Within rev-vdW-DF2, Al1 Cl2 Cr1 O2 in Pmm2, No. 25 (-1.5% uniaxial deformation along [010]) (remark: doubtful) is found to have an electron effective mass m* of 1.86 m_e.
SrAg2Si2 in I4/mmm (+1% biaxial strain in the (001) plane) was studied in PBE+D3, where its volume per atom equals 20 Å^3/atom. In the lab, unstrained SrAg2Si2 (I4/mmm) shows a volume of 20.11 Å³/atom (diffraction).
InNbS4 in P-6m2 (+2.4% biaxial strain in the (0001) plane) was studied in PBE+D3(BJ), where its unit-cell parameter a equals 3.482 Å, its cell length c equals 11.47 Å, its mass per unit volume equals 4.634 g/cm3, its average nearest-neighbor distance ⟨dNN⟩ equals 2.551 Å, its min. Nb–1NN distance equals 2.504 Å and its maximum distance from Nb to its first-shell neighbors equals 2.504 Å.
Within GFN1-xTB (tight binding), altaite (PbTe) ((001) in-plane biaxial strain of +2%) is found to have a volume per atom of 31 Å^3/atom. As measured, unstrained PbTe (Fm-3m) has a volume of 29.18 Å³/atom (diffraction).
K2 Nb1 O6 Ta1 in Amm2, No. 38 ((001) in-plane biaxial strain of +1.5%) was studied in PET-MAD-S 1.6 (machine-learned potential), where its energy relative to the unstrained structure equals 5.988 meV per atom and its average in-plane normal stress (+ tensile, − compressive) equals 4.907 GPa.
Within PBEsol, 4H-SiC in P6_3mc, No. 186 is found to have a unit-cell parameter a of 3.085 Å, a cell length c of 10.10 Å, a mass per unit volume of 3.199 g/cm3 and an average nearest-neighbor distance ⟨dNN⟩ of 1.889 Å. In the lab, it shows a = 3.073, c = 10.053 Å (4H, 300 K, X-ray diffraction) and a density of 3.22 g/cm³ (4H, 298 K, from lattice parameters).
Within PBEsol, Co1 Pt1 W6 in P4/mmm, No. 123 is found to have a mass per unit volume of 18.96 g/cm3, an average nearest-neighbor distance ⟨dNN⟩ of 2.725 Å, a unit-cell parameter a of 3.923 Å, a cell length c of 7.722 Å and a ⟨d⟩ from the Co site to its 12 NNs of 2.730 Å.
Within LDA, Al4 P1 Sb3 in Cmmm, No. 65 is found to have a calculated Eg of 0.0 eV.